Calculated properties

Within r2SCAN+rVV10, zinc-blende GaP (F-43m) is found to have a volume of 20.1 Å³/atom. In the lab, it shows a volume of 20.24 Å³/atom (diffraction). Within BLYP, BaMn2Sb2 (I4/mmm, #139) is found to have a μ_spin(Mn) of 3.76 μ_B. In the lab, it shows an ordered moment of 3.83 μB (tetragonal ThCr2Si2-type, single crystal, for Mn, 6 K, single-crystal neutron diffraction). EuGa2Se4 (Fddd) was studied in PBE+D3, where its volume equals 25.5 Å³/atom. In the lab, it shows a volume of 26.18 Å³/atom (diffraction). ilmenite-type CoTiO3 was studied in optB86b-vdW (remark: in its own antiferromagnetic order), where its net magnetization equals 0.00 μ_B/atom. Within DFT-PBE, Bi2MnTe4 (R-3m, #166) is found to have a μ_spin(Mn) of 4.26 μ_B. Experiment gives Bi2MnTe4 (R-3m) an ordered moment of 4.04 μB (for Mn, 10 K, neutron powder diffraction). Within revTPSS, CeTe3 (Cmcm, #63) is found to have a volume of 30.8 Å³/atom. Measurements on CeTe3 (Ama2) find a volume of 31.13 Å³/atom (diffraction). baryte (BaSO4) was studied in BLYP, where its lattice constant a equals 9.073 angstrom, its b-axis lattice constant equals 5.664 angstrom and its c-axis length equals 7.344 angstrom. As measured, it has a = 8.879, b = 5.454, c = 7.154 Å (diffraction, on the paper's own axes). Within r2SCAN-L, SrB6 (Pm-3m, #221) is found to have a volume of 10.5 Å³/atom.